Calculated properties

## Hf1 O2 Sn1 Te2 (space group Cmmm), P = 16 GPa
GGA-PBEsol results
lattice parameter a: 6.637 Å
b-axis lattice constant: 9.787 Å
length of lattice vector c: 3.280 Å
mass per unit volume: 9.109 g/cm^3
average nearest-neighbor distance: 2.264 Å
average Te-site bond length (3 nearest neighbors): 2.720 Å

## WMo2 (space group I4/mmm)
GGA-PBE results
lattice parameter a: 3.169 Å
length of lattice vector c: 9.517 Å
mass per unit volume: 13.06 g/cm^3
average nearest-neighbor distance: 2.745 Å

## TaNb4C5 (space group R-3m), at 12 GPa
GGA-PBE results
lattice parameter a: 3.131 Å
length of lattice vector c: 38.34 Å
mass per unit volume: 9.373 g/cm^3
average nearest-neighbor distance: 2.211 Å
average C-site bond length (6 nearest neighbors): 2.214 Å

## B20 cobalt monosilicide (space group P2₁3), P = 8 GPa
r2SCAN meta-GGA results
lattice parameter a: 4.339 Å
mass per unit volume: 7.074 g/cm^3
average nearest-neighbor distance: 2.274 Å
shortest Si–neighbor distance in the first coordination shell: 2.274 Å
d_max from Si to its first coordination shell: 2.684 Å
volume change: -2.965 %
measured: CoSi (FeSi type (B20), P213) at ambient pressure: a = 4.447 Å (X-ray diffraction); CoSi (FeSi type, P213) at ambient pressure: density = 6.506 g/cm³

## B1 Ga2 In1 N4 (space group Cm), P = 5 GPa
GGA-PBEsol results
lattice parameter a: 11.37 Å
b-axis lattice constant: 3.071 Å
length of lattice vector c: 5.371 Å
mass per unit volume: 6.325 g/cm^3
average nearest-neighbor distance: 1.762 Å
shortest B–neighbor distance in the first coordination shell: 1.560 Å

## InBNP (space group P3m1)
GGA-PBEsol results
lattice parameter a: 3.340 Å
length of lattice vector c: 5.676 Å
mass per unit volume: 5.167 g/cm^3
average nearest-neighbor distance: 1.815 Å

## lithium titanium oxide Li₃Ti₈O₁₆ (space group P-4m2), +3% uniaxial strain parallel to [001]
GGA-PBEsol results
lattice parameter a: 5.852 Å
length of lattice vector c: 8.604 Å
mass per unit volume: 3.718 g/cm^3
average nearest-neighbor distance: 1.972 Å
shortest Ti–neighbor distance in the first coordination shell: 1.947 Å
d_max from Ti to its first coordination shell: 2.032 Å

## Se3 Te1 Zr2 (space group Cm)
r2SCAN+D3(BJ) results
lattice parameter a: 14.38 Å
b-axis lattice constant: 3.834 Å
length of lattice vector c: 6.642 Å
mass per unit volume: 5.590 g/cm^3
average nearest-neighbor distance: 2.718 Å
interaxial angle β in the conventional cell: 117.4 degrees

## hafnium tungsten oxide HfWO₅ (space group Pm), -1.2% uniaxial strain parallel to [001]
r2SCAN meta-GGA results
lattice parameter a: 3.894 Å
b-axis lattice constant: 3.779 Å
length of lattice vector c: 6.452 Å
mass per unit volume: 7.800 g/cm^3
average nearest-neighbor distance: 1.885 Å
shortest Hf–neighbor distance in the first coordination shell: 1.966 Å

## Ag1 Bi1 Cl1 P1 (space group Pmn2₁), -1.5% uniaxial strain parallel to [100]
PBE+D3(BJ) results
lattice parameter a: 4.007 Å
b-axis lattice constant: 10.71 Å
length of lattice vector c: 4.298 Å
mass per unit volume: 6.902 g/cm^3
average nearest-neighbor distance: 2.552 Å
shortest Bi–neighbor distance in the first coordination shell: 2.704 Å

## Nd2CuO4 (space group I4/mmm), -1.5% biaxial strain in the (001) plane
GGA-PBEsol results
lattice parameter a: 3.834 Å
length of lattice vector c: 11.86 Å
mass per unit volume: 7.927 g/cm^3
average nearest-neighbor distance: 2.125 Å
shortest Nd–neighbor distance in the first coordination shell: 2.282 Å
d_max from Nd to its first coordination shell: 2.580 Å
measured: unstrained Nd2CuO4 (tetragonal, I4/mmm): a = 3.942, c = 12.165 Å (ceramic, 298 K, powder X-ray diffraction), density = 7.3 g/cm³

## Nb1 S1 Se1 (space group R3m)
r2SCAN+D3(BJ) results
remark: doubtful
lattice parameter a: 3.395 Å
length of lattice vector c: 18.75 Å

## barium lead titanium oxide BaPbTi₂O₆ (space group Amm2), (001) biaxial strain, ε = +1.5%
GGA-PBEsol results
lattice parameter a: 7.967 Å
b-axis lattice constant: 5.720 Å
length of lattice vector c: 5.643 Å
mass per unit volume: 6.926 g/cm^3
average nearest-neighbor distance: 2.032 Å
shortest Ti–neighbor distance in the first coordination shell: 1.856 Å

## Zr2InN2 (space group I4/mmm), at 2 GPa
r2SCAN meta-GGA results
lattice parameter a: 3.903 Å
length of lattice vector c: 10.70 Å
mass per unit volume: 6.628 g/cm^3
average nearest-neighbor distance: 2.374 Å
average In-site bond length (22 nearest neighbors): 3.433 Å

## hafnium tin sulfide HfSnS₄, atomically thin sheet, +1.5% uniaxial strain along the shortest lattice vector
GGA-PBEsol results
lattice parameter a: 3.666 Å
b-axis lattice constant: 6.318 Å
average nearest-neighbor distance: 2.551 Å
out-of-plane distance between the outermost atoms: 2.909 Å
shortest S–neighbor distance in the first coordination shell: 2.543 Å
d_max from S to its first coordination shell: 2.604 Å

## ScBSe3 (space group I-4m2), +3% biaxial strain in the (001) plane
GGA-PBE results
lattice parameter a: 3.733 Å
length of lattice vector c: 15.52 Å
mass per unit volume: 4.494 g/cm^3
average nearest-neighbor distance: 2.373 Å
shortest B–neighbor distance in the first coordination shell: 2.196 Å
d_max from B to its first coordination shell: 2.196 Å

## wolframite-type MgWO4 (space group P2/c), -1% biaxial strain in the (010) plane
r2SCAN meta-GGA results
lattice parameter a: 4.633 Å
b-axis lattice constant: 5.733 Å
length of lattice vector c: 4.887 Å
mass per unit volume: 6.962 g/cm^3
average nearest-neighbor distance: 1.875 Å
shortest O–neighbor distance in the first coordination shell: 1.799 Å
measured: MgWO4 (wolframite, P2/c): a = 4.689, b = 5.675, c = 4.928 Å (powder x-ray diffraction, on the paper's own axes); unstrained MgWO4 (P2/c): density = 6.89 g/cm³

## intermetallic MnFePdNi₅ (space group Immm), (010) biaxial strain, ε = -1.2%
GGA-PBEsol results
lattice parameter a: 4.997 Å
b-axis lattice constant: 5.106 Å
length of lattice vector c: 7.014 Å
mass per unit volume: 9.477 g/cm^3
average nearest-neighbor distance: 2.498 Å
shortest Ni–neighbor distance in the first coordination shell: 2.498 Å

## SnGeSiN4 (space group Cm), -0.5% biaxial strain in the (001) plane
GGA-PBEsol results
lattice parameter a: 10.15 Å
b-axis lattice constant: 5.909 Å
length of lattice vector c: 5.904 Å
mass per unit volume: 6.305 g/cm^3
average nearest-neighbor distance: 1.897 Å
shortest N–neighbor distance in the first coordination shell: 1.779 Å

## Al5 As4 P1 (space group R3m)
GGA-PBEsol results
lattice parameter a: 3.988 Å
length of lattice vector c: 48.83 Å
mass per unit volume: 3.449 g/cm^3
average nearest-neighbor distance: 2.430 Å

## hafnium titanate (HfTiO₄) (space group Pmmm), -2.4% uniaxial strain parallel to [100]
r2SCAN meta-GGA results
lattice parameter a: 3.024 Å
b-axis lattice constant: 6.700 Å
length of lattice vector c: 6.737 Å
mass per unit volume: 7.064 g/cm^3
average nearest-neighbor distance: 1.991 Å
shortest Ti–neighbor distance in the first coordination shell: 1.965 Å
measured: unstrained HfTiO4 (Pbcn): density = 7.21 g/cm³

## tantalum tungsten molybdenum selenide TaW₂MoSe₈ (space group Pmm2), (010) biaxial strain, ε = +1%
PBE+D3(BJ) results
lattice parameter a: 3.352 Å
b-axis lattice constant: 12.61 Å
length of lattice vector c: 5.810 Å
mass per unit volume: 8.631 g/cm^3
average nearest-neighbor distance: 2.548 Å
shortest Mo–neighbor distance in the first coordination shell: 2.544 Å

## MnTe (space group Cmcm)
GGA-PBEsol results
lattice parameter a: 3.889 Å
b-axis lattice constant: 7.387 Å
length of lattice vector c: 5.767 Å
mass per unit volume: 7.318 g/cm^3
average nearest-neighbor distance: 2.731 Å
shortest Mn–neighbor distance in the first coordination shell: 2.731 Å
measured: MnTe (hexagonal, P63/mmc): density = 6 g/cm³ (298 K)

## MgSn5O6 (space group P4mm)
PBE+D3(BJ) results
lattice parameter a: 3.864 Å
length of lattice vector c: 13.94 Å
mass per unit volume: 5.697 g/cm^3
average nearest-neighbor distance: 2.177 Å